Relaxed structures from a DFT study of α-Ga2O3 (R-3c) with Zr on 1.56% of the Ga sites (6.5×10²⁰ cm⁻³); periodic array of neutral dopants, at the undoped r2SCAN lattice

They can include metastable forms, forms that only their symmetry keeps from distorting, and reference structures, such as a clean host or a free molecule. Many lattices were held, and may come from another functional.

A doped cell (63 Ga, 96 O and 1 Zr atoms), relaxed in r2SCAN on the undoped crystal's lattice:
160
Lattice="9.971 5.7568 4.4812 -9.971 5.7568 4.4812 0 -11.5135 4.4812" pbc="T T T"
O 0.753 -1.568 1.12
O -1.735 0.131 1.118
O 0.982 1.44 1.121
Ga -0.001 0.003 1.943
Ga 0.008 -2.876 2.529
Ga -2.489 1.448 2.529
Ga 2.491 1.437 2.548
O -3.476 0.01 3.346
O -0.751 -7.33 3.359
O 1.723 -5.604 3.37
O -0.972 -4.32 3.354
O -3.255 -2.995 3.379
O 1.739 -3.005 3.36
O -0.745 -1.309 3.359
O 4.23 -1.309 3.362
O 1.513 0 3.364
O -0.756 1.31 3.359
O 4.23 1.31 3.361
O -3.248 3.014 3.359
O 1.738 3.01 3.362
O 6.722 3.008 3.361
O -5.979 4.294 3.37
O 4.005 4.317 3.361
Ga 0 -5.767 4.195
Ga -2.471 -1.411 4.162
Ga 2.494 -1.439 4.183
Ga -4.977 2.883 4.195
Ga 0 2.88 4.181
Ga 4.986 2.878 4.182
Ga -2.43 -4.326 4.731
Ga -5.009 0.059 4.731
Ga -0.001 -8.638 4.777
Ga 2.49 -4.309 4.784
Ga 0.014 0.005 4.776
Ga 4.987 -0.003 4.778
Ga -7.485 4.311 4.784
Ga -2.49 4.318 4.777
Ga 2.49 4.318 4.778
Ga 7.48 4.32 4.778
O -1.735 -8.765 5.599
O 3.244 -8.767 5.606
O 0.76 -7.07 5.599
O -1.501 -5.762 5.598
O 3.471 -5.75 5.608
O -4.159 -4.523 5.572
O 0.753 -4.447 5.603
O 5.742 -4.449 5.602
O -1.75 -2.738 5.609
O 3.251 -2.746 5.602
O 0.982 -1.442 5.602
O 5.966 -1.441 5.599
O -3.975 -1.34 5.572
O -6.725 -0.147 5.609
O -1.719 -0.121 5.606
O 3.251 -0.128 5.605
O -9.213 1.571 5.602
O -4.231 1.581 5.598
O 0.758 1.572 5.597
O 5.739 1.57 5.602
O -6.496 2.876 5.603
O -1.512 2.88 5.599
O 3.476 2.88 5.602
O 8.456 2.879 5.605
O -4.228 4.193 5.599
O 0.754 4.189 5.599
O 5.741 4.185 5.602
O -6.727 5.881 5.608
O -1.738 5.887 5.602
O 3.25 5.884 5.605
O -4 7.193 5.606
O 0.981 7.193 5.602
Ga -2.483 -7.198 6.422
Ga 2.49 -7.19 6.432
Zr -4.986 -2.878 6.362
Ga 0.006 -2.884 6.425
Ga 4.989 -2.879 6.425
Ga -7.477 1.447 6.425
Ga -2.496 1.449 6.422
Ga 2.492 1.443 6.409
Ga 7.475 1.437 6.409
Ga -4.989 5.751 6.432
Ga -0.002 5.754 6.425
Ga 4.989 5.755 6.409
Ga -4.984 -5.835 7.04
Ga 0.003 -5.755 7.023
Ga 4.985 -5.754 7.029
Ga -7.547 -1.401 7.04
Ga -2.425 -1.399 7.04
Ga 2.491 -1.447 7.011
Ga 7.484 -1.447 7.01
Ga -4.988 2.88 7.023
Ga -0.009 2.877 7.01
Ga 4.986 2.878 7.002
Ga -2.49 7.195 7.029
Ga 2.487 7.202 7.011
O -0.982 -7.193 7.84
O -8.231 -5.888 7.841
O -3.247 -5.877 7.84
O 1.737 -5.887 7.844
O 6.723 -5.888 7.843
O -0.757 -4.184 7.841
O 4.229 -4.189 7.845
O -8.452 -2.885 7.84
O 1.514 -2.882 7.841
O 6.498 -2.879 7.84
O 4.225 -1.579 7.84
O -3.258 0.127 7.84
O 1.73 0.124 7.836
O 6.732 0.126 7.827
O -5.969 1.437 7.841
O -0.986 1.437 7.841
O -3.251 2.747 7.84
O 1.729 2.742 7.827
O -0.757 4.447 7.84
O -3.475 5.757 7.843
O 1.506 5.766 7.84
O -0.756 7.067 7.845
O 4.227 7.075 7.836
O 1.733 8.765 7.841
O -0.981 10.075 7.844
O -5.729 -4.231 7.873
O -3.442 -2.846 7.873
O -5.786 -1.558 7.873
O -0.729 -1.568 7.851
O 4.019 1.438 7.86
O 4.221 4.436 7.86
Ga 4.999 -0.033 8.643
Ga 2.458 4.322 8.643
Ga -7.488 -4.33 8.687
Ga -2.477 -4.32 8.687
Ga 2.492 -4.319 8.665
Ga 7.48 -4.318 8.662
Ga -4.992 0.015 8.687
Ga -0.009 0.005 8.676
Ga -2.494 4.317 8.662
Ga -0.001 8.636 8.665
Ga 2.454 1.389 9.213
Ga -4.986 -2.878 9.336
Ga 0.009 -2.881 9.265
Ga 4.983 -2.893 9.257
Ga -2.494 1.442 9.258
Ga -0.012 5.767 9.257
O 5.968 -4.321 10.078
O -1.729 -3.009 10.09
O 3.246 -3.008 10.083
O -4.229 -1.304 10.088
O 0.757 -1.307 10.084
O 5.74 -1.329 10.088
O -1.517 -0.002 10.081
O 3.489 0.007 10.09
O 0.746 1.302 10.079
O -1.738 3.007 10.08
O 3.148 2.985 10.053
O 0.964 4.329 10.088
O -1.74 5.627 10.078
Ga -2.486 -1.439 10.913
Ga 2.485 -1.442 10.906
Ga -0.007 2.871 10.903
Ga 0 -0.003 11.504
O -0.753 1.568 12.321
